First-principles data

According to BEEF-vdW, yttrium hypocarbide electride in No. 166 has a mean atomic volume of 23 Å³ per atom. Measurements on it find a volume of 22.71 Å³/atom (diffraction).
At the revPBE+D3 level, cubic lanthanum(III) oxide shows a mean atomic volume of 18 Å³ per atom. As measured, it has a volume of 18.62 Å³/atom (diffraction).
According to vdW-DF-cx, manganese thiophosphate (MnPS₃) in No. 12 has a mean atomic volume of 20 Å³ per atom.
At the r2SCAN+D4 level, MgNi₃C in No. 221 shows a mean atomic volume of 11 Å³ per atom.
According to OFR2, chalcopyrite magnesium silicon diphosphide has a mean atomic volume of 21 Å³ per atom. As measured, MgSiP2 (I-42d) has a volume of 20.65 Å³/atom (diffraction).
At the PET-OMat (a learned potential that was trained on PBE), at its own relaxed structure and not DFT's level, rock-salt magnesium sulphide shows a mean atomic volume of 18 Å³ per atom. Experimentally, it has a volume of 17.61 Å³/atom (diffraction).
At the HSE06+D3 level, ZnCr₂Se₄ in No. 227 (remark: D3 may have made this false) shows a mean atomic volume of 20 Å³ per atom.
According to rev-vdW-DF2, K₃Nb₂AsSe₁₁ in No. 9 has a mean atomic volume of 28 Å³ per atom. Experimentally, it has a volume of 27.76 Å³/atom (diffraction).